Calculated properties

Al2NP (P3m1), at 15 GPa
functional: PBE
volume per atom: 13.7 Å^3/atom

W₂CSi (No. 166)
functional: PBE
volume per atom: 12.9 Å^3/atom

CdZn₃Te₄ (No. 156)
functional: Stillinger-Weber (force field)
volume per atom: 29.7 Å^3/atom

Sn₂Ge₅Si (No. 156)
functional: GFN1-xTB (tight binding)
volume per atom: 25.8 Å^3/atom

ζ-Ta₄C₃
functional: MACE-MPA-0 (machine-learned potential)
volume per atom: 12.3 Å^3/atom

NbSiC₂ (No. 160)
functional: SevenNet-l3i5 (machine-learned potential)
volume per atom: 12.4 Å^3/atom

Pb₂ZrSnO₆ (No. 123)
functional: PBE
volume per atom: 14.4 Å^3/atom

ScMnSi (No. 189), spin-restricted
functional: PBEsol
volume per atom: 14.4 Å^3/atom

γ-trisilicon tetranitride, +1.6% isotropic strain within the (001) plane
functional: PBEsol
volume per atom: 8.5 Å^3/atom
lab value: unstrained Si3N4 (P63/m): volume 10.39 Å³/atom (200 K, diffraction)

scandium orthoaluminate (No. 146), R3 chemical order, 62% hetero-pairs
functional: MACE-MPA-0 (machine-learned potential)
volume per atom: 10.3 Å^3/atom
lab value: ScAlO3 (Pnma): volume 9.30 Å³/atom (diffraction)

PbSb₂Te₄ (No. 166), +3% isotropic strain within the (0001) plane
functional: rev-vdW-DF2
volume per atom: 34.1 Å^3/atom

pyrochlore bismuth ruthenium oxide, -1% isotropic strain within the (001) plane
functional: PET-OMat-S+D3(BJ) (machine-learned potential)
volume per atom: 12.4 Å^3/atom

NaLiNb₂O₆ (No. 146), -2.4% isotropic strain within the (0001) plane
functional: PBEsol
volume per atom: 11.0 Å^3/atom

Zr2Ti2NbN5 (C2/m), -2% biaxial strain in the (001) plane
functional: rev-vdW-DF2
volume per atom: 10.6 Å^3/atom

InGa₃Se₄ (No. 156), -1.2% axial strain in the [11-20] direction
functional: PBE+D3(BJ)
volume per atom: 25.4 Å^3/atom

V₂TaNbO₈ (No. 21), -3% isotropic strain within the (001) plane
functional: SevenNet-0 (machine-learned potential)
volume per atom: 12.6 Å^3/atom

Pb₆SSe₂Te₃ (No. 5), +2.4% isotropic strain within the (100) plane
functional: SevenNet-l3i5 (machine-learned potential)
volume per atom: 33.0 Å^3/atom

ZrSi₄C₅ (No. 160)
functional: PET-OMAD-S+D3(BJ) (machine-learned potential)
volume per atom: 11.2 Å^3/atom

HfZrTa2O8 (C222)
functional: PBEsol
volume per atom: 13.3 Å^3/atom

SiGe (No. 11), +2% isotropic strain within the (001) plane
functional: LDA
volume per atom: 21.3 Å^3/atom

hafnium titanate (No. 119), +3% axial strain in the [001] direction
functional: PBEsol
volume per atom: 12.7 Å^3/atom

Ru₇Ir₃ (No. 187)
functional: r2SCAN
volume per atom: 13.8 Å^3/atom

GaAlN₂ (No. 156)
functional: r2SCAN
volume per atom: 10.9 Å^3/atom

Al3Ti3C4 (P3m1)
functional: PBEsol
volume per atom: 12.2 Å^3/atom

AgCuCl₂ (No. 160)
functional: PBE
volume per atom: 23.1 Å^3/atom

Rb₂Cs₂PI (No. 166)
functional: PET-MAD-S 1.6 (machine-learned potential)
volume per atom: 54.3 Å^3/atom

InSn₃ (No. 225)
functional: MACE-MPA-0 (machine-learned potential)
volume per atom: 27.4 Å^3/atom

Ag₃In₅Sn₃Sb (No. 38)
functional: PET-OMat-S (machine-learned potential)
remark: doubtful: it relaxed to a cell whose proportions differ from the given one's by over 8%
volume per atom: 27.4 Å^3/atom

In₅AlN₆ (No. 156), -0.75% isotropic strain within the (0001) plane
functional: PBEsol+D3
volume per atom: 14.6 Å^3/atom

α′-CoFe
functional: PBEsol
volume per atom: 11.0 Å^3/atom
lab value: volume 11.66 Å³/atom (diffraction)

PbGe₅C₂ (No. 156), P = 4 GPa
functional: GFN1-xTB (tight binding)
volume per atom: 17.5 Å^3/atom

SnHfSi₂O₈ (No. 156)
functional: PBEsol
volume per atom: 22.1 Å^3/atom